{"compound": "tungsten selenide WSe2", "system": "sheet", "method": "HSE06", "calculated electronic band gap [eV]": 2.18}
{"compound": "ScInO3", "space_group": "R3c", "method": "HSE06", "calculated electronic band gap [eV]": 4.42}
{"compound": "TiNbS4", "space_group": "P-4m2", "method": "PBE", "calculated electronic band gap [eV]": 0.00}
{"compound": "AlB3N4", "space_group": "Imm2", "system": "at 1.5 GPa", "method": "PBE+D3(BJ)", "calculated electronic band gap [eV]": 2.24}
{"compound": "vanadium cobalt germanide V4Co7Ge6", "space_group": "Im-3m, No. 229", "system": "constrained to the Ti4Co7Ge6 lattice", "method": "r²SCAN", "calculated electronic band gap [eV]": 0.00}
{"compound": "magnesium cadmium calcium selenide Mg2CdCaSe4", "space_group": "Cm, No. 8", "method": "HSE06@PBE", "calculated electronic band gap [eV]": 2.79}
{"compound": "ordered Sn0.5Ge0.5O2", "space_group": "I-4, No. 82", "method": "revPBE", "calculated electronic band gap [eV]": 2.55}
{"compound": "MgV2O6", "space_group": "Fm-3m", "method": "HSEsol", "calculated electronic band gap [eV]": 0.85}
{"compound": "magnesium tin oxide MgSn5O6", "space_group": "P4mm, No. 99", "system": "ε_biax = -1.5% in the (001) plane", "method": "LDA", "calculated electronic band gap [eV]": 0.44}
{"compound": "tungsten oxide WO3", "space_group": "P4/nmm, No. 129", "system": "under +3% shear between [001] and [110]", "method": "HSE06@PBE", "calculated electronic band gap [eV]": 2.18, "experimental value": "unstrained WO3 (phase not stated): band gap = 2.8 eV (indirect, approximate)"}
{"compound": "Hg2Zn3SeTe4", "space_group": "Imm2", "method": "PBE", "calculated electronic band gap [eV]": 0.00}
{"compound": "ZrTiSrBaO6", "space_group": "F-43m, No. 216", "method": "r²SCAN", "calculated electronic band gap [eV]": 2.85}
{"compound": "zinc chromium oxide ZnCr2O4", "space_group": "I4_1/amd, No. 141", "system": "ε_biax = +2.25% in the (001) plane", "method": "LDA", "calculated electronic band gap [eV]": 1.02}
{"compound": "ordered Hf0.5Ti0.5O2", "space_group": "P2_1/m, No. 11", "system": "+3.6% uniaxial strain parallel to [010]", "method": "WC", "calculated electronic band gap [eV]": 2.84, "experimental value": "Hf0.5Ti0.5O2 (orthorhombic, Pbcn): optical gap = 3.42 eV (film, annealed, indirect allowed transition, XPS Hf:Ti 0.38:0.62, optical absorption)"}
{"compound": "lead mercury selenide Pb3HgSe4", "space_group": "R-3m, No. 166", "method": "HSE06", "calculated electronic band gap [eV]": 0.77}
{"compound": "KO3Cl", "space_group": "Pnma", "method": "PBE0@PBE", "calculated electronic band gap [eV]": 8.14, "experimental value": "KO3Cl (P21/m): band gap = 8.0 eV (reflection and photoemission yield spectra)"}
{"compound": "NbN", "space_group": "Fm-3m", "system": "at 7.5 GPa", "method": "rev-vdW-DF2", "calculated electronic band gap [eV]": 0.00, "experimental value": "NbN (δ, cubic, Fm-3m) at ambient pressure: band gap = 0 eV (a metal, no gap)"}
{"compound": "indium gallium phosphide InGa2P3", "space_group": "P3m1, No. 156", "method": "GW (G0W0@LDA)", "calculated electronic band gap [eV]": 1.36}
{"compound": "ordered ZnS0.5Te0.5", "space_group": "P-4m2, No. 115", "method": "HSE06@PBE", "calculated electronic band gap [eV]": 1.72, "experimental value": "ZnS0.5Te0.5 (alloy): band gap = 2.36 eV"}
{"compound": "CuLaOS", "space_group": "P4/nmm, No. 129", "method": "PBE", "calculated electronic band gap [eV]": 1.66, "experimental value": "band gap = 3.1 eV (ZrCuSiAs type)"}
{"compound": "aluminum chloride AlCl3", "space_group": "C2/m, No. 12", "system": "+2% equibiaxial strain in (001), other strain components zero", "method": "PBE+D3(BJ)", "calculated electronic band gap [eV]": 5.13}
{"compound": "VY2PO8", "space_group": "I-4m2, No. 119", "system": "ε_biax = -2% in the (001) plane", "method": "r²SCAN", "calculated electronic band gap [eV]": 3.37}
{"compound": "hexagonal La2O3", "space_group": "P-3m1, No. 164", "system": "+1% uniaxial strain parallel to [11-20]", "method": "PBE", "calculated electronic band gap [eV]": 3.84, "experimental value": "unstrained La2O3 (P-3m1): band gap = 6.0 eV (indirect, approximate)"}
{"compound": "NiAs-type MnSe", "system": "ε_biax = -1% in the (0001) plane", "method": "PBE0", "remark": "doubtful: the step to a band edge, which was taken from another method's bands, may not hold here", "calculated electronic band gap [eV]": 2.41, "experimental value": "unstrained MnSe (NaCl type, Fm-3m): band gap = 2.5 eV"}